DFT results

* beta-V2O5 in P21/m, +1% uniaxial strain along [010]: MACE-MPA-0+D3(BJ) (machine-learned potential) volume 11.7 Å³ per atom [lab value: unstrained V2O5 (Pmmn): volume 12.91 Å³/atom (diffraction)]
* ordered Cd0.75Zn0.25S0.5Te0.5 in R3m: Stillinger-Weber (force field) lowest optical phonon at the zone centre (negative if imaginary) 43.99 cm⁻¹
* RuCoSi4 in R-3m, external pressure of 20 GPa: PBEsol density of states within about 0.4 eV of the Fermi level 0.351 states/eV per atom
* Hf3VCo4 in P4/mmm: LDA net magnetic moment 0.00 μB per atom
* Ca2SnO4 in Pnma: PBEsol mean electron effective mass 0.41 electron masses
* InSiO3 in P-31m, ε = -3% along [1-100], all other strain components zero: TASK computed smallest direct gap 3.868 eV
* MoCoSi in Pnma: r2SCAN lattice constant a 6.019 Å, lattice constant b 3.586 Å, lattice constant c 6.880 Å, density 8.185 g/cm³, mean distance to the nearest neighbour 2.336 Å, shortest distance from Mo to another atom 2.520 Å
* Cs2PtF5 in P4/mmm: PBEsol (remark: doubtful: the k-mesh, or the interpolation on it, may be too coarse) reflectance at 589 nm 1.910 %, refractive index at 589 nm 0.766, extinction coefficient at 589 nm 0.071
* CaCdPH in P6_3mc: PBEsol computed band gap 1.01 eV
* ordered YAl0.25In0.75O3 in P-1: r2SCAN (remark: doubtful) hole mass (harmonic mean over directions) 1.519 m_e
* Rh2AgCu3 in P4/mmm: PBEsol lowest optical phonon at the zone centre (negative if imaginary) 86.21 cm⁻¹
* MnRh2Al4 in R-3m, on the lattice of MnCo2Al4: PBEsol mean distance to the nearest neighbour 2.412 Å, mean distance from the Rh site to its 11 nearest neighbours 2.552 Å
* Pb3ZrTiSnO9 in Cm: r2SCAN (remark: doubtful) mean electron effective mass 0.66 electron masses
* ordered CdS0.5Se0.25Te0.25 in C2: HSE06 computed band gap 1.63 eV
* PbTa5C3Ge3 in P3m1: revTPSS density of states within about 0.4 eV of the Fermi level 0.576 states/eV per atom
* ordered ZnSe0.5Te0.5 in R3m, R3m site ordering, fraction of unlike pairs = 12%: Stillinger-Weber (force field) volume 25.5 Å³ per atom
* Mo2CuAl2Ga in I4/mmm: PET-OMat-S (machine-learned potential) lowest optical phonon at the zone centre (negative if imaginary) -37.47 cm⁻¹
* AlB4N5 in I-4: SevenNet-l3i5 (machine-learned potential) shear modulus (Hill average) 189.2 GPa, Young's modulus (Hill average) 467.3 GPa, elastic constant C11 512.1 GPa, elastic constant C12 155.2 GPa, elastic constant C13 203.9 GPa, elastic constant C33 497.2 GPa
* La2Pd4Pt2Al in C2/m, uniaxial strain ε = +2.4% along [001]: CHGNet 0.3.0 (machine-learned potential) volume 19.6 Å³ per atom
* Sb5B2P5As2 in Imm2, in the In5B2P5As2 lattice: HSE06 computed band gap 0.00 eV
* BeHgZn3Se5 in C222, C2 order with 40% unlike pairs: PBEsol (remark: doubtful: it relaxed to a cell whose proportions differ from the given one's by over 8%) formation energy -0.57 eV per atom
* MoSbF6 in R-3: PBEsol largest spin moment on one atom 2.529 μB
* FeGe2SeTe2 in Immm: TM (remark: not the ground state) density of states within about 0.2 eV of the Fermi level 0.476 states/eV per atom, spin polarisation near the Fermi level -31.89 %, largest spin moment on one atom 3.128 μB
* Ru4CuAl5 in P4/mmm: PBEsol density of states within about 0.2 eV of the Fermi level 0.613 states/eV per atom
* C14H10Br2 in P2_1/c, external pressure of 0.5 GPa: GW (G0W0 from PBE) computed smallest direct gap 5.700 eV
* COSe in R3m, +1.5% (10-10) biaxial strain: HSE06+D3 lattice constant c 6.127 Å, density 2.255 g/cm³, mean distance to the nearest neighbour 1.340 Å, shortest distance from C to its first shell of neighbours 1.159 Å, longest distance from C to its first shell of neighbours 1.159 Å, strain normal to the (10-10) plane -0.722 %
* NbAg in P4/mmm: r2SCAN density 9.638 g/cm³, mean distance to the nearest neighbour 2.758 Å, lattice constant a 2.758 Å, lattice constant c 4.547 Å, mean distance from the Ag site to its 12 nearest neighbours 2.916 Å
* CsLiCdSe2 in Cm: vdW-DF3-opt2 (remark: doubtful: it includes the strain energy of another functional's geometry) formation energy -1.07 eV per atom
* Ag2HfSSe2 in C2/m: WC hole mass (harmonic mean over directions) 0.692 m_e
* LaZrN2 in R-3m: PET-MAD-S 1.6 (machine-learned potential) lowest optical phonon at the zone centre (negative if imaginary) 119.4 cm⁻¹
* LaAu2Sn in R-3m: PBEsol density 11.91 g/cm³, mean distance to the nearest neighbour 3.087 Å, lattice constant a 5.041 Å, lattice constant c 12.38 Å, mean distance from the La site to its 8 nearest neighbours 3.090 Å
* Ta5Cr2 in R-3m, +1.5% (0001) biaxial strain: optPBE-vdW volume 16.7 Å³ per atom